First-principles data

Task: estimate the LDA result for inverse Heusler Mn2CoGe (F-43m).
Answer: net moment 0.8 μB/atom
In experiments on it, the saturation moment per atom is 0.7475 μB (polycrystal, 5 K, SQUID).

Task: estimate the PET-OMAD-S (machine-learned potential) result for a Lu_Y center in MgY₂Rh₄P₃ (#21) (site fraction 1/6).
Answer: substitution energy 0.4 eV

Q: What does r²SCAN give for HfSc₅Au₈ (#65)?
A: The calculated band gap is 0.0 eV.

Task: estimate the r²SCAN result for the (111) surface of Mg2RuH6 (Fm-3m) (7.6 Å film).
Answer: calculated smallest direct gap 3.481 eV

Task: estimate the r2SCAN+rVV10 result for a Ge_Al center in alpha-Na₃AlF₆ (site fraction 1/4).
Answer: substitution energy 7.3 eV

Q: What does HSE12+SOC give for an Au₃Cu₂Ge(110) slab (#123) (6.6 Å thick film)?
A: The density of states within about 0.2 eV of the Fermi level is 0.319 states/eV per atom.

Task: estimate the r²SCAN result for a V_Ba× center (next to 2 Cu, 2 Ge and 8 Si) in Ba₂CuGeSi₂ (#69) (24-atom supercell, elemental reference states).
Answer: defect formation energy 3.5 eV

Task: estimate the HSE06 result for an Au_Pt center in BaTiPt (#129) (site fraction 1/8) (remark: doubtful: it includes the strain energy of another functional's geometry).
Answer: substitution energy 1.4 eV

Task: estimate the r2SCAN+SOC result for Au substituting for Ag (next to 10 Ag and 2 As) in Ag8As (I4/mmm) (1 in 24).
Answer: substitution energy -0.1 eV

Task: estimate the HSE06 result for In substituting for Mg in Ca3Mg2Ag (P4/mmm) (1 in 8).
Answer: substitution energy -0.9 eV

Q: What does r²SCAN give for a neutral Cu interstitial in TiGaF6 (R-3) (32-atom cell) (remark: doubtful: the cells may differ in a second way, such as a distortion that only some of them made, so their differences needn't come from the stated change)?
A: The density of states within about 0.4 eV of the Fermi level is 0.167 states/eV per atom.

Task: estimate the HSE06 result for a N_O center (site 1 of 2) in LiGaMn₂O₆ (#146) (16.7% N doping) (remark: doubtful).
Answer: calculated widest gap near the Fermi level 1.834 eV, calculated gap between filled and empty levels 1.834 eV, net spin moment of the cell 5 μB and largest spin moment on one atom 3.016 μB

Q: What does r²SCAN give for PtS₂ (#227)?
A: The lattice constant a is 10.00 Å, the density is 6.887 g/cm³, the mean distance to the nearest neighbour is 2.391 Å and the shortest distance between two atoms is 2.391 Å.
When PtS2 (hexagonal, P-3m1) is measured, the density is 7.66 g/cm³ (powder).

Task: estimate the r²SCAN result for the (100) surface of Cu3Sn (I4/mmm) (7.7 Å film).
Answer: work function 4.5 eV

Task: estimate the r2SCAN+rVV10 result for a neutral O vacancy (site 2 of 3) in CrMn2SbO6 (P21/c) (40-atom cell) (remark: not the ground state).
Answer: net spin moment of the cell 52 μB and largest spin moment on one atom 4.346 μB

Task: estimate the HSE06+D3(BJ) result for Ba4Cd4P4Br3Cl (R3m) (remark: doubtful: it includes the strain energy of another functional's geometry).
Answer: energy of mixing from BaCdPCl and BaCdPBr in the R3m structure 1.268 meV/atom